Computed values

Q: What does DFT-PBEsol give for AuGa2 [Fm-3m]?
A: The B_0 is 87 GPa.

Task: estimate the DFT-PBE result for hafnium niobium tungsten carbide (HfNb3WC5) [R3m].
Answer: near-Fermi-level density of states (DOS, window half-width ≈ 0.2 eV) 0.306 states/eV per atom

Q: What does SCAN give for B1 YN (+0.8% (001) biaxial strain)?
A: The V/N is 14.8 Å^3/atom.
In the lab, unstrained YN (Fm-3m) shows a volume of 14.65 Å³/atom (diffraction).

Q: What does DFT-r2SCAN give for strontium lanthanum iron oxide (SrLaFe4O7) [C2]?
A: The computed k-mesh bandgap (can be wider than the actual bandgap, values under 0.1 eV given as 0) is 0.18 eV.